Calculated properties

With HSEsol, we obtain for LaMg3Sb3 (space group No. 194) an enthalpy of formation of -0.76 eV atom⁻¹.
With DFT-r2SCAN, we obtain for NaMnSe2 (space group No. 166) an enthalpy of formation of -1.01 eV atom⁻¹.
With r²SCAN+rVV10, we obtain for Na4Ba3SrTi4Ta4O24 (space group R3m) an enthalpy of formation of -3.19 eV atom⁻¹.
Calculations on KAgThS3 (space group No. 63) with r²SCAN+rVV10 yield an enthalpy of formation of -1.62 eV atom⁻¹.
With DFT-r2SCAN, we obtain for BN (space group No. 194) an enthalpy of formation of -1.38 eV atom⁻¹. In the lab, it shows a formation enthalpy of -60.2 kcal/mol (hexagonal, 298 K, fluorine combustion calorimetry).
Calculations on InGa7N8 (space group No. 156) with DFT-HSE06 yield an enthalpy of formation of -0.32 eV atom⁻¹.
With DFT-HSE06, we obtain for Al6TeO12 (space group No. 2) an enthalpy of formation of -2.65 eV atom⁻¹.
With DFT-r2SCAN, we obtain for Cu12FeAl3S16 (space group No. 217) an enthalpy of formation of -0.57 eV atom⁻¹.
Calculations on AgCuF4 (space group P-1) with r²SCAN+U yield an enthalpy of formation of -1.59 eV atom⁻¹.
Calculations on TiVW2C4 (space group P-3m1) with DFT-r2SCAN yield an enthalpy of formation of -0.42 eV atom⁻¹.
Calculations on Sr3WO6 (space group I41/a) with r²SCAN+U yield an enthalpy of formation of -2.98 eV atom⁻¹.
Calculations on NaCaPbInSe4 (space group No. 74) with DFT-r2SCAN yield an enthalpy of formation of -1.19 eV atom⁻¹.
Calculations on Cu2MgTiO4 (space group No. 12) with r²SCAN+U yield an enthalpy of formation of -2.22 eV atom⁻¹.
With DFT-HSE06, we obtain for Cd2HfNbO6 (space group No. 148) an enthalpy of formation of -2.38 eV atom⁻¹.
With DFT-r2SCAN, we obtain for MgAl2Si4C6 (space group P-3m1) an enthalpy of formation of -0.16 eV atom⁻¹.
With optB88-vdW, we obtain for TiSnB2Se6 (space group No. 148) an enthalpy of formation of -0.37 eV atom⁻¹.
With DFT-HSE06, we obtain for cubic double perovskite Sr2AlSbO6 an enthalpy of formation of -2.59 eV atom⁻¹.
With optB86b-vdW, we obtain for TiSiTe (space group P-3m1) an enthalpy of formation of -0.44 eV atom⁻¹.
Calculations on ScO (space group No. 194) with DFT-PBEsol yield an enthalpy of formation of -3.07 eV atom⁻¹.
With r²SCAN+rVV10, we obtain for GeTe (space group No. 36) an enthalpy of formation of -0.01 eV atom⁻¹. When GeTe (R3m) is measured, the formation enthalpy is -49.5 kJ/mol (powder, 298 K).
With DFT-r2SCAN, we obtain for AgSn2TeSe2 (space group I4/mmm) an enthalpy of formation of -0.29 eV atom⁻¹.
With r²SCAN+rVV10, we obtain for Ti3Ru3AsP2 (space group No. 190) an enthalpy of formation of -1.01 eV atom⁻¹.
Calculations on KIrTe2 (space group R-3m) with DFT-r2SCAN yield an enthalpy of formation of -0.64 eV atom⁻¹.
With r²SCAN+U, we obtain for Na14Cu7Ti5Sn2O28 (space group No. 12) an enthalpy of formation of -2.03 eV atom⁻¹.
With r²SCAN+U, we obtain for CuTaO3 (space group C2/m) an enthalpy of formation of -2.38 eV atom⁻¹.
Calculations on Rb2AgSbTe4 (space group No. 121) with DFT-HSE06 yield an enthalpy of formation of -0.55 eV atom⁻¹.
Calculations on AgGa3As2S2 (space group No. 115) with DFT-HSE06 yield an enthalpy of formation of -0.51 eV atom⁻¹.
Calculations on YNb3O6 (space group No. 189) with DFT-r2SCAN yield an enthalpy of formation of -2.99 eV atom⁻¹.
Calculations on Bi2SnTe4 (space group No. 166) with HSE06+D3 yield an enthalpy of formation of -0.27 eV atom⁻¹. Experimentally, Bi2SnTe4 (R-3m) has a formation enthalpy of -170.5 kJ/mol (298 K, EMF).
With DFT-r2SCAN, we obtain for Y2TeS2 (space group No. 164) an enthalpy of formation of -2.15 eV atom⁻¹.
With DFT-HSE06, we obtain for PtGaIrSiS2 (space group No. 4) an enthalpy of formation of -0.71 eV atom⁻¹.
With r²SCANh, we obtain for Cs2HfGe3O9 (space group No. 19) an enthalpy of formation of -2.33 eV atom⁻¹.